According to DFT-LDA, D022 niobium trialuminide [I4/mmm, No. 139] has a density of states N(E) averaged over approximately EF ± 0.2 eV of 0.129 states/eV per atom.
At the DFT (PBEsol) level, Sc2BC2 [I4/mmm, No. 139] shows a density of states N(E) averaged over approximately EF ± 0.2 eV of 0.364 states/eV per atom.
At the DFT-LDA level, Ti2AlC MAX phase [P63/mmc] (+2% biaxial strain in the (0001) plane) shows a density of states N(E) averaged over approximately EF ± 0.2 eV of 0.325 states/eV per atom, an E(ε) − E(0) of 11.31 meV/atom and a mean in-plane stress σ∥ (positive = tensile) of 6.855 GPa.
According to DFT (PBEsol), Ni3Ti2S2 [R-3m, No. 166] (lattice fixed to that of Ni3Sn2S2) has a density of states N(E) averaged over approximately EF ± 0.2 eV of 1.207 states/eV per atom, a spin polarization ratio near the Fermi energy of 15.13 % and a highest spin magnetic moment among all atomic sites of 0.309 μ_B.
At the PW91 level, NiAgAl [I4mm] shows a density of states N(E) averaged over approximately EF ± 0.2 eV of 0.396 states/eV per atom and a ⟨vF⟩ of 7.214 10⁵ m/s.
According to RPBE, AuIn2 [Fm-3m, No. 225] (biaxially strained by +1% in the (111) plane) has a density of states N(E) averaged over approximately EF ± 0.2 eV of 0.368 states/eV per atom, a ⟨vF⟩ of 11.50 10⁵ m/s and a mean in-plane stress σ∥ (positive = tensile) of 0.729 GPa.
At the DFT (r2SCAN) level, NbTaC2 [P4/nmm, No. 129] shows a density of states N(E) averaged over approximately EF ± 0.2 eV of 0.333 states/eV per atom, a Hill shear modulus of 218.0 GPa, a polycrystalline Young's modulus (Hill) of 534.7 GPa, a single-crystal elastic constant C11 of 604.3 GPa, a single-crystal elastic constant C12 of 246.3 GPa and a single-crystal elastic constant C13 of 130.4 GPa.
According to DFT-LDA, W3Cu [Pm-3m, No. 221] has a density of states N(E) averaged over approximately EF ± 0.2 eV of 0.521 states/eV per atom and a ⟨vF⟩ of 6.508 10⁵ m/s.
At the WC level, FeSi-type rhenium monosilicide shows a density of states N(E) averaged over approximately EF ± 0.2 eV of 0.647 states/eV per atom.
At the DFT-LDA level, TiHfC2 [P4/mmm, No. 123] shows a density of states N(E) averaged over approximately EF ± 0.2 eV of 0.150 states/eV per atom and a ⟨vF⟩ of 5.273 10⁵ m/s.
At the DFT (r2SCAN) level, W2CSi [P-6m2, No. 187] shows a density of states N(E) averaged over approximately EF ± 0.2 eV of 0.290 states/eV per atom, a ⟨vF⟩ of 5.105 10⁵ m/s, a Hill shear modulus of 174.6 GPa, a polycrystalline Young's modulus (Hill) of 438.4 GPa, a single-crystal elastic constant C11 of 451.4 GPa and a single-crystal elastic constant C12 of 191.1 GPa.
At the DFT-LDA level, half-Heusler MgPtSb shows a density of states N(E) averaged over approximately EF ± 0.2 eV of 0.400 states/eV per atom and a ⟨vF⟩ of 8.181 10⁵ m/s.
At the DFT (r2SCAN) level, B2 PdCu (-1% [110] uniaxial strain) (remark: doubtful) shows a density of states N(E) averaged over approximately EF ± 0.2 eV of 0.577 states/eV per atom.
At the DFT (PBEsol) level, Li2AgAl [F-43m, No. 216] (lattice fixed to that of Li2AgIn) shows a density of states N(E) averaged over approximately EF ± 0.2 eV of 0.346 states/eV per atom and a ⟨vF⟩ of 9.620 10⁵ m/s.
At the WC level, SnGe [F-43m] (+3% biaxial strain in the (001) plane, other dimensions held) shows a density of states N(E) averaged over approximately EF ± 0.2 eV of 0.079 states/eV per atom, an E(ε) − E(0) of 17.36 meV/atom and a mean in-plane stress σ∥ (positive = tensile) of 3.049 GPa.
According to DFT (PBEsol), HfTiGe2 [P4/mmm, No. 123] has a density of states N(E) averaged over approximately EF ± 0.2 eV of 0.292 states/eV per atom, a ⟨vF⟩ of 3.530 10⁵ m/s, a Hill shear modulus of 40.49 GPa, a polycrystalline Young's modulus (Hill) of 109.2 GPa, a single-crystal elastic constant C11 of 177.1 GPa and a single-crystal elastic constant C12 of 146.4 GPa.
According to DFT-LDA, LiRuGa2 [Fm-3m] has a density of states N(E) averaged over approximately EF ± 0.2 eV of 0.400 states/eV per atom and a ⟨vF⟩ of 7.325 10⁵ m/s.
According to DFT (PBE), β-lithium aluminide [Fd-3m, No. 227] has a density of states N(E) averaged over approximately EF ± 0.2 eV of 0.179 states/eV per atom and a ⟨vF⟩ of 5.533 10⁵ m/s.
At the DFT (r2SCAN) level, HfWAlC [P-6m2] shows a density of states N(E) averaged over approximately EF ± 0.2 eV of 0.530 states/eV per atom.
According to DFT (PBE), LaH3 [Fm-3m] has a density of states N(E) averaged over approximately EF ± 0.2 eV of 0.022 states/eV per atom.
According to DFT (r2SCAN), ZnLa [Pm-3m] (on the lattice of MgLa) has a density of states N(E) averaged over approximately EF ± 0.2 eV of 1.233 states/eV per atom, a ⟨vF⟩ of 3.091 10⁵ m/s, a Hill shear modulus of 18.19 GPa, a polycrystalline Young's modulus (Hill) of 42.98 GPa, a single-crystal elastic constant C11 of 43.63 GPa and a single-crystal elastic constant C12 of 11.94 GPa.
At the DFT-LDA level, niobium (Nb) (at a pressure of 10 GPa) shows a density of states N(E) averaged over approximately EF ± 0.2 eV of 1.387 states/eV per atom, a ⟨vF⟩ of 6.042 10⁵ m/s, a free-carrier plasma energy averaged over all directions of 9.983 eV and a direction-averaged resistivity scaling figure of merit (ρ0λ) of 3.654 10⁻¹⁶ Ω m². Experiment gives Nb (Im-3m) at ambient pressure a plasma energy of 7.21 eV (from infrared Drude fit, optical) and a product of resistivity and mean free path of 3.72 10⁻¹⁶ Ω m² (the material constant of Mayadas et al.).
According to DFT (PBEsol), hcp hafnium (+4.5% [1-100]/[11-20] shear strain) has a density of states N(E) averaged over approximately EF ± 0.2 eV of 0.849 states/eV per atom, a free-carrier plasma energy averaged over all directions of 4.240 eV, a direction-averaged resistivity scaling figure of merit (ρ0λ) of 13.13 10⁻¹⁶ Ω m², an E(ε) − E(0) of 7.525 meV/atom and a τ of 2.517 GPa.
According to DFT-LDA, rock-salt tin arsenide [Fm-3m, No. 225] has a density of states N(E) averaged over approximately EF ± 0.2 eV of 0.307 states/eV per atom and a ⟨vF⟩ of 15.26 10⁵ m/s.